{"compound": "3R-niobium disulfide", "system": "+1.5% [11-20]/[1-100] shear strain", "measured": "unstrained NbS2 (2H, P63/mmc): band gap 0 eV (a metal, no gap)", "method": "HSE06+D3(BJ)", "calculated energy gap [eV]": 0.00}
{"compound": "MgZrO3", "space_group": "R-3", "system": "on the lattice of MgTiO3", "method": "r2SCANh", "calculated E_g^dir [eV]": 6.030}
{"compound": "barium copper oxide (Ba2CuO4)", "space_group": "I4/mmm, #139", "system": "lattice fixed to that of Ba2AgO4", "method": "r²SCAN", "calculated energy gap [eV]": 0.00}
{"compound": "B1 Cu1 O1 Se1", "space_group": "Cc, #9", "system": "under 3 GPa pressure", "method": "HSE06", "calculated energy gap [eV]": 2.42}
{"compound": "magnesium cadmium rhodium germanide (MgCdRh2Ge)", "space_group": "Cm, #8", "method": "HSE12s", "calculated energy gap [eV]": 0.00}
{"compound": "Rb4 Se1 Te1", "space_group": "R-3m, #166", "method": "DD-r2SCANH", "calculated energy gap [eV]": 3.58}
{"compound": "intermetallic MgPd5", "space_group": "Cmmm, #65", "method": "AM05", "heat of formation [eV atom⁻¹]": -0.32}
{"compound": "calcium iron silver oxide (Ca2FeAgO6)", "space_group": "R-3, #148", "method": "CHGNet 0.3.0 (machine-learned potential)", "volume [Å^3/atom]": 12.0}
{"compound": "PtTeF2", "space_group": "P21/m", "method": "rVV10", "volume [Å^3/atom]": 17.7}
{"compound": "intermetallic IrRhZnAl", "space_group": "F-43m, #216", "system": "(110) plane strained biaxially by -2.4%", "method": "HSEsol+SOC", "average DOS within approximately ±0.2 eV of the Fermi level [states/eV per atom]": 0.184, "average electron speed at the Fermi level [10⁵ m/s]": 11.76, "total energy per atom referenced to zero strain [meV/atom]": 23.65, "mean in-plane stress (negative in compression) [GPa]": -12.81}
{"compound": "Ag3PO4 (silver phosphate)", "space_group": "I-42m, #121", "measured": "Ag3PO4 (P-43n): volume 13.68 Å³/atom (diffraction)", "method": "MACE-MPA-0 (machine-learned potential)", "volume [Å^3/atom]": 15.0}
{"compound": "scandium indium telluride (Sc2InTe)", "space_group": "R3m, #160", "method": "PBEsol", "bulk modulus K [GPa]": 64}
{"compound": "scandium aluminum nitride (ScAlN2)", "space_group": "P2/m, #10", "method": "r²SCAN", "heat of formation [eV atom⁻¹]": -1.71}
{"compound": "indium gallium nitride (In3Ga2N5)", "space_group": "Imm2, #44", "method": "r2SCANh", "calculated E_g^dir [eV]": 1.064}
{"compound": "strontium manganese rhodium arsenide (SrMnRhAs2)", "space_group": "F222, #22", "method": "SevenNet-0 (machine-learned potential)", "modulus of rigidity (Hill average) [GPa]": 19.89, "aggregate Young's modulus Y (VRH) [GPa]": 52.76, "Poisson's ratio (Voigt–Reuss–Hill average)": 0.326, "isotropic aggregate V_P [km/s]": 3.440, "transverse sound velocity v_t of the polycrystalline aggregate [km/s]": 1.747, "elastic Debye temperature θ_D [K]": 214.2}
{"compound": "Hg1 I3 P1 Zn2", "space_group": "Pm, #6", "system": "lattice fixed to that of Zn2HgAsI3", "method": "PBEsol", "remark": "without LO-TO splitting", "highest optical phonon frequency at Γ [cm^-1]": 368}
{"compound": "tantalum niobium hafnium carbide (Ta2Nb3HfC6)", "space_group": "P3m1, #156", "system": "lattice fixed to that of Ta2Nb3VC6", "method": "HSE06", "average DOS within approximately ±0.4 eV of the Fermi level [states/eV per atom]": 0.258}
{"compound": "intermetallic Ti3IrGa5", "space_group": "P-62m, #189", "system": "lattice fixed to that of Zr3IrGa5", "method": "HSE06", "average DOS within approximately ±0.2 eV of the Fermi level [states/eV per atom]": 0.436}
{"compound": "alpha-quartz germanium dioxide", "system": "+2.25% [1-100]/[11-20] shear strain", "method": "rigid-ion Morse (force field)", "total energy per atom referenced to zero strain [meV/atom]": 0.797, "shearing stress [GPa]": 0.686}
{"compound": "Cs5 F2 H3", "space_group": "C2/m, #12", "system": "(001) plane strained biaxially by +1.2%", "method": "r²SCAN", "remark": "without LO-TO splitting", "highest optical phonon frequency at Γ [cm^-1]": 649}
{"compound": "Ge2 Sn1 V3", "space_group": "P3m1, #156", "method": "r²SCAN", "remark": "doubtful", "average DOS within approximately ±0.4 eV of the Fermi level [states/eV per atom]": 0.658, "DOS spin polarization near E_F [%]": 30.28, "largest single-site spin moment (m_max) [Bohr magnetons]": 2.916}
{"compound": "magnesium cadmium copper oxide (MgCdCu2O4)", "space_group": "R3m, #160", "method": "PBEsol", "net spin moment [μ_B/atom]": 0.14}
{"compound": "intermetallic CoNiGa2", "space_group": "P4/mmm, #123", "method": "r2SCAN+rVV10", "net spin moment [μ_B/atom]": 0.29}
{"compound": "BaAuZn2Sn", "space_group": "I4mm", "method": "HISS", "lowest zone-center optical phonon frequency (negative if imaginary) [cm^-1]": 52.88}
{"compound": "As1 Cd1 Sb1 Sr2", "space_group": "Cmc2_1, #36", "system": "(010) plane strained biaxially by +1.5%", "method": "HSE06", "lattice constant a [angstrom]": 4.657, "lattice parameter b [angstrom]": 16.95, "c [angstrom]": 8.156, "theoretical density [g/cm3]": 4.998, "mean nearest-neighbor separation [angstrom]": 2.946, "shortest Cd nearest-neighbour distance [angstrom]": 2.759}
{"compound": "barium calcium telluride (BaCaTe2)", "space_group": "P4/mmm, #123", "method": "r²SCAN", "lattice constant a [angstrom]": 4.791, "c [angstrom]": 6.770, "theoretical density [g/cm3]": 4.622, "mean nearest-neighbor separation [angstrom]": 3.385}
{"compound": "zirconium vanadium gold nitride (Zr2VAuN)", "space_group": "P4/mmm, #123", "method": "MACE-MPA-0 (machine-learned potential)", "bulk modulus K [GPa]": 143}
{"compound": "mercury tin bismuth arsenide (HgSnBiAs)", "space_group": "I2_12_12_1, #24", "method": "PBEsol", "remark": "without LO-TO splitting", "highest optical phonon frequency at Γ [cm^-1]": 193}
{"compound": "Cu2ZnGeTe4", "space_group": "I-4", "system": "-1.5% biaxial strain in the (001) plane", "method": "optPBE-vdW", "volume [Å^3/atom]": 28.2}
{"compound": "BaCa5Si2O2", "space_group": "Imm2", "method": "LDA", "remark": "doubtful: it includes the strain energy of another functional's geometry", "heat of formation [eV atom⁻¹]": -1.56}
{"compound": "yttrium iron antimonide (Y3FeSb)", "space_group": "Pm-3m, #221", "method": "HSE06", "heat of formation [eV atom⁻¹]": -0.02}
{"compound": "hafnium platinum nickel silicide (HfPtNiSi2)", "space_group": "I-4m2, #119", "method": "HSE12", "volume [Å^3/atom]": 14.5}